First-principles data

## HgCd₃STe₃ in Pmm2, #25, cell parameters taken from Zn₃HgSTe₃
B3LYP results
calculated smallest direct gap: 1.509 eV

## CuAgCl₂ in P3m1, #156, (0001) in-plane biaxial strain of +1.2%
LDA results
calculated smallest direct gap: 0.356 eV

## alpha-GeSe in Pnma, -0.8% biaxial strain in the (100) plane
rev-vdW-DF2 results
calculated smallest direct gap: 0.770 eV
measured: unstrained GeSe (Pnma): smallest direct gap 1.15 eV (single crystal, room-temperature absorption)

## LiNO₃ in R3̄c, #167
HSEsol results
calculated smallest direct gap: 5.385 eV